First-principles data

| crystal | symmetry | case | functional | remark | result | lab value |
|---|---|---|---|---|---|---|
| tetragonal ordered CoGa0.75Al0.25 | P4/mmm | - | SevenNet-0 (machine-learned potential) | without LO-TO splitting | highest Γ-point phonon frequency 312 1/cm | - |
| ZrSn2SSe5 | Cm | sheet, 1 layer | LDA | doubtful: it includes the strain energy of another functional's geometry | E_f -0.61 eV atom⁻¹ | - |
| LaCdGa3 | F222 | - | PBEsol | doubtful: it relaxed to a cell whose proportions differ from the given one's by over 8% | electronic density of states near the Fermi level (within about 0.4 eV) 0.355 states/eV per atom | - |
| Heusler AlCu2Sc | - | neutral antisite Al on the Cu sublattice, 32-atom cell | WC | - | electronic density of states near the Fermi level (within about 0.4 eV) 0.327 states/eV per atom | - |
| rhombohedral Mo4Ti (0001) | R-3m | 9.1 Å film | LDA | doubtful: it includes the strain energy of another functional's geometry | γ_surf 3.26 J/m^2 | - |
| Ti2ZnGa | P4/mmm | neutral Zn vacancy, 32-atom cell | PBEsol | - | electronic density of states near the Fermi level (within about 0.4 eV) 0.900 states/eV per atom | - |
| monoclinic SnGe2SeTe2 (010) | Cm | 6.3 Å film | HSE03 | doubtful: the k-mesh, or the interpolation on it, may be too coarse | theoretical direct band gap 0.765 eV | - |
| rhombohedral SnCo7FeTa3 | R3m | - | r2SCAN | - | net magnetic moment μ 0.90 μB per atom | - |
| orthorhombic InBa (010) | Cmcm | 12.4 Å film | PBEsol | - | electron work function 2.16 eV | - |
| Zr5Te6 | P-3m1 | I substituting for Te (site 1 of 3), 1 in 18 | HSE06 | - | substitution energy 0.85 eV | - |
| trigonal Nb2FeBa3O9 | P-3m1 | - | HSE06 | - | largest local magnetic moment (spin contribution) 3.637 μ_B | - |
| wurtzite-stannite Cu2CdGeS4 | Pmn21 | Ga substituting for Ge, 1 in 4 | HSE06 | doubtful: it includes the strain energy of another functional's geometry | substitution energy -0.12 eV | - |
| Ta2CrC3 | P-3m1 | neutral Cr-on-Ta antisite (site 1 of 3), 48-atom cell, from the pure elements | SevenNet-l3i5 (machine-learned potential) | - | E_f 1.67 eV | - |
| monoclinic SnPd6Mg5 (001) | P2/m | 6.6 Å film | r2SCAN | - | electronic density of states near the Fermi level (within about 0.2 eV) 0.443 states/eV per atom | - |
| tetragonal Cu2LuO4 | I41/a | Cd on the Cu site, 1 in 8 | MACE-MPA-0 (machine-learned potential) | - | substitution energy -0.10 eV | - |
| orthorhombic PdTi5 (100) | Cmmm | 6.6 Å film | HSE06 | - | electron work function 4.27 eV | - |
| hexagonal Co2Nb | P63/mmc | - | r2SCAN | doubtful | mean atomic volume 13.1 Å3/atom | Co2Nb (Fd-3m): volume 12.95 Å³/atom (diffraction) |
| monoclinic TeSe2 | C2 | sheet, 3 layers | HSE06+D3 | - | theoretical direct band gap 2.088 eV; harmonic mean of the directional hole effective masses 0.477 m0 | - |
| D03 Fe3Ge | - | Be on the Fe site (next to 4 Fe and 4 Ge), 1 in 24 | PBEsol+DMFT | - | long-time d-shell moment in the paramagnet (maximum over sites) 2.392 μ_B; largest equal-time local magnetic moment of any d shell 2.635 μ_B | - |
| CsLuTe2 | P63/mmc | (11-20) surface, 11.0 Å film | r2SCAN | - | theoretical band-gap energy 1.76 eV | - |
| rhombohedral PtFe3 (0001) | R-3m | 4.3 Å film | HSE06 | - | net magnetic moment μ 2.44 μB per atom | - |
| trigonal Ga3Ir2Sc3 | P31m | La on the Sc site, 1 in 9 | vdW-DF-C09 | doubtful: it includes the strain energy of another functional's geometry | substitution energy 0.75 eV | - |
| monoclinic Au4BaAs2 | C2/m | - | r²SCAN+SOC | - | electronic density of states near the Fermi level (within about 0.2 eV) 0.239 states/eV per atom | - |
| orthorhombic SnSr2S3Se | Ama2 | neutral Se vacancy, 28-atom cell | TASK | - | theoretical largest eigenvalue gap in the neighborhood of the Fermi level 2.567 eV; theoretical energy separation between the highest filled and lowest empty states 2.567 eV | - |